InAl5Te3Se3 in Cm
functional: MS1
remark: doubtful: it includes the strain energy of another functional's geometry
formation energy: -0.58 eV per atom

rock-salt AlN
functional: rSCAN
volume: 8.2 Å³ per atom
lab value: AlN (P63mc): volume 10.43 Å³/atom (diffraction)

karrooite (MgTi2O5) in Cmcm, orthorhombic
functional: r2SCAN-L
remark: doubtful: it includes the strain energy of another functional's geometry
formation energy: -3.21 eV per atom
lab value: formation enthalpy -3.251 eV/atom (298 K, NIST-JANAF thermochemical tables)

Co2Ni2IrAl5 in C2/m
functional: DFT (r2SCAN)
density: 7.796 g/cm³
mean distance to the nearest neighbour: 2.460 Å
lattice constant a: 11.99 Å
lattice constant b: 4.116 Å
lattice constant c: 5.009 Å
β of the conventional cell: 104.3 °

monoclinic Hf2 Pt3 S7 Se3 in Cm, monoclinic, sheet, thickness 1 layer
functional: HSE06+D3(BJ)
mean electron effective mass: 0.47 electron masses

tetragonal Rh1 Ti2 in I4/mmm, tetragonal, (001)-oriented surface, slab thickness = 19.4 Å
functional: hybrid DFT (HSE06)
work function: 4.41 eV

Ti4N in Cmmm
functional: hybrid DFT (HSE06)
density of states within about 0.4 eV of the Fermi level: 0.414 states/eV per atom

rhombohedral Mo5 N6 W1 in R32, rhombohedral, neutral W vacancy, 48-atom supercell
functional: hybrid DFT (HSE06)
density of states within about 0.4 eV of the Fermi level: 0.402 states/eV per atom

perovskite YScO3, Fe substitutional on Sc, Fe doping level: 12.5%
functional: SCAN+rVV10
remark: doubtful: the run may have ended in a false, metastable or unconverged electronic or spin state
net spin moment of the cell: 1.003 μB
largest spin moment on one atom: 0.968 μB

Sc3Ir2Ni in P4/mmm, (101) surface, 12.0 Å film
functional: r2SCAN-L
remark: doubtful: it includes the strain energy of another functional's geometry
surface energy: 2.04 J/m²

cubic Ge1 Li1 Pt1 Sc1 in F-43m, cubic, Ga substitutional on Ge, 1 in every 8 substituted
functional: MS0
calculated widest gap near the Fermi level: 0.998 eV
calculated gap between filled and empty levels: 0.000 eV

tetragonal Ag1 Al2 Sc2 in P4/mbm, tetragonal, neutral Ag vacancy, 30-atom supercell
functional: mBEEF
density of states within about 0.4 eV of the Fermi level: 0.653 states/eV per atom

rhombohedral H1 S2 Ta1 in R3m, rhombohedral, sheet, thickness 1 layer
functional: HSE06+D3
height between the outermost atoms: 3.240 Å
lattice constant a: 3.308 Å

monoclinic Mo10 W1 in C2/m, monoclinic, (100)-oriented surface, slab thickness = 14.3 Å
functional: DFT-PBEsol
density of states within about 0.2 eV of the Fermi level: 0.751 states/eV per atom

orthorhombic Cu1 Mn2 Pt1 in F222, orthorhombic
functional: HISS
remark: not the ground state
calculated band gap: 0.00 eV

FeNb2O6 in C2/m
functional: SCAN+rVV10
largest spin moment on one atom: 3.651 μB
lab value: FeNb2O6 (Pbcn): ordered moment 3.87 μB (for Fe, 4.2 K)